Calculated properties

La3NbO7 (space group #63), +1.6% uniaxial strain parallel to [010] / DFT (r2SCAN) / mean atomic volume 15 Å³ per atom [experiment: unstrained La3NbO7 (Cmcm): volume = 15.01 Å³/atom (diffraction)]
CV2 (space group Pbcn), -1% uniaxial strain along [100] / DFT (r2SCAN) / mean atomic volume 11 Å³ per atom [experiment: unstrained CV2 (Pbcn): volume = 10.99 Å³/atom (diffraction)]
tetradymite-type Bi2Te2Se, -1.5% uniaxial strain parallel to [1-100] / DFT (LDA) / mean atomic volume 31 Å³ per atom
LiTaSe3 (space group R3c) / hybrid DFT (HSE06) (remark: without LO-TO splitting) / ω_max(Γ) 305 cm-1
Sr2IrAl2 (space group C2/m) / DFT-PBEsol / density of states N(E) averaged over approximately E_F ± 0.2 eV 0.628 states/eV per atom
Sn2Hg6Se6TeS (space group #44) / DFT (r2SCAN) / volumetric mass density 8.728 g/cm^3 / mean nearest-neighbour (NN) spacing 2.838 Å / lattice constant a 8.166 Å / b 8.271 Å / c lattice constant 11.69 Å / average nearest-neighbor distance at the 6-coordinate Hg site 2.936 Å
Hf8Ni4As3P (space group Cm), +0.75% biaxial strain in the (001) plane / hybrid DFT (HSE06) / theoretical energy gap 0.0 eV
Cs2SnCl3Br (space group #107) / DFT (r2SCAN) / E_f -1.8 eV per atom